Calculated properties

Task: estimate the PW91 result for NiAgIn (P6$_{3}$/mmc).
Answer: D(E) averaged from about 0.2 eV below to about 0.2 eV above E$_{F}$ 0.528 states/eV per atom

Task: estimate the PBE+D3(BJ) result for In3GaSe2S2 (P3m1).
Answer: theoretical band gap E$_{g}$ 0.49 eV

Q: What does HSEsol give for Al4Te2SeS (P3m1)?
A: The theoretical band gap E$_{g}$ is 1.47 eV.

Task: estimate the HSE03 result for InGa$_{3}$PAs$_{3}$ (Pmm2) (+3% [010] uniaxial strain, lateral dimensions fixed).
Answer: theoretical minimum direct band gap 0.550 eV

Q: What does MACE-MPA-0 (machine-learned potential) give for CoCu$_{3}$ (P$\bar{6}$m2)?
A: The atomic volume is 11.7 Å3/atom.

Q: What does PBE give for Si$_{2}$CGe (P$\bar{4}$m2) ((001)-plane biaxial strain: +1%) (remark: without LO-TO splitting)?
A: The highest optical phonon frequency at Γ is 598 cm^-1.

Q: What does r²SCAN give for indium(III) antimonide (InSb) (Pmmn) ((100)-plane biaxial strain: -0.5%)?
A: The D(E) averaged from about 0.2 eV below to about 0.2 eV above E$_{F}$ is 0.590 states/eV per atom and the Fermi-surface average of v$_{F}$ is 7.979 10⁵ m/s.

Q: What does LAK give for GaAl$_{4}$P$_{5}$ (Imm2) ([010] axis strained uniaxially by +1%)?
A: The electron effective mass m* is 0.37 m₀.

Q: What does PBEsol give for Ni2SeS (P-6m2) (remark: without LO-TO splitting)?
A: The highest optical phonon frequency at Γ is 243 cm^-1.

Q: What does PET-OMat-S+D3(BJ) (machine-learned potential) give for HfSnS$_{4}$ (P3m1)?
A: The atomic volume is 22.2 Å3/atom.

Task: estimate the vdW-DF-C09 result for Hf$_{2}$Zr$_{2}$C$_{3}$N (R$\bar{3}$m) ((0001)-plane biaxial strain: -0.5%).
Answer: D(E) averaged from about 0.2 eV below to about 0.2 eV above E$_{F}$ 0.151 states/eV per atom

Q: What does MACE-MPA-0 (machine-learned potential) give for 4H-SiC (P63mc) (+1% uniaxial strain along [11-20]) (remark: without LO-TO splitting)?
A: The highest optical phonon frequency at Γ is 875 cm^-1.
Experimentally, unstrained SiC (3-layer polytype, F-43m) has a highest zone-centre phonon of 795 cm⁻¹ (Raman).

Q: What does PET-MAD-S 1.6 (machine-learned potential) give for GeSiO$_{4}$ (P2$_{1}$)?
A: The atomic volume is 14.5 Å3/atom.

Task: estimate the PBEsol result for GeSi$_{7}$ (Cm) (at p = 1.5 GPa).
Answer: atomic volume 20.0 Å3/atom

Task: estimate the PBEsol result for Cs2HgGeBr6 (P4/mmm) (-3% biaxial strain in the (001) plane, other dimensions held).
Answer: average distance from each atom to its closest neighbor 2.884 Å, smallest first-neighbour distance of mercury 2.664 Å and distance from mercury to the furthest atom in its first coordination sphere 2.958 Å

Q: What does LDA give for Ag$_{2}$MnSnS$_{4}$ (I$\bar{4}$2m) (remark: doubtful)?
A: The D(E) averaged from about 0.2 eV below to about 0.2 eV above E$_{F}$ is 0.147 states/eV per atom and the spin polarization around the Fermi energy is 26.59 %.

Task: estimate the optB86b-vdW result for copper (Cu) (Fm$\bar{3}$m).
Answer: incompressibility 149 GPa
When it is measured, the bulk modulus is 140 GPa (fcc).

Task: estimate the PBEsol result for Al2AsSb (R3m).
Answer: elastic constant C$_{13}$ 33.09 GPa, elastic constant C$_{33}$ 120.0 GPa, elastic constant C$_{44}$ 29.00 GPa, Hill-averaged Poisson ratio 0.271, estimated Vickers hardness (empirical correlation) 4.968 GPa and aggregate compressional wave velocity V$_{P}$ 5.119 km/s

Task: estimate the PBE result for Ba$_{2}$ZrTiO$_{6}$ (P4mm).
Answer: theoretical band gap E$_{g}$ 1.77 eV
In experiments on Ba2ZrTiO6 (alloy, Pm-3m), the band gap is 3.3 eV (diffuse reflectance).

Q: What does PBEsol give for Fe$_{2}$CoPt$_{2}$Ru$_{3}$ (Pmm2)?
A: The ρ$_{calc}$ is 13.90 g cm⁻³, the average distance from each atom to its closest neighbor is 2.582 Å, the lattice constant a is 3.712 Å, the lattice constant b is 3.747 Å, the cell length c is 7.420 Å and the average nearest-neighbor distance at the 12-coordinate Ru site is 2.626 Å.

Task: estimate the LAK result for Pb$_{4}$SnTe$_{5}$ (I4/mmm).
Answer: theoretical minimum direct band gap 0.760 eV
Measurements on Pb0.8Sn0.2Te (alloy, Fm-3m) find a band gap of 0.21 eV (300 K, p-type, electrolyte contact, near-surface region, capacitance-voltage extrapolation).

Task: estimate the PBE result for a two-dimensional structure of SnSSe (remark: doubtful).
Answer: IP 6.07 eV

Q: What does PBE give for a two-dimensional structure of NbSSe?
A: The D(E) averaged from about 0.2 eV below to about 0.2 eV above E$_{F}$ is 0.934 states/eV per atom.

Q: What does MACE-MPA-0 (machine-learned potential) give for Mg3Cd2Zn3O8 (P3m1)?
A: The incompressibility is 105 GPa.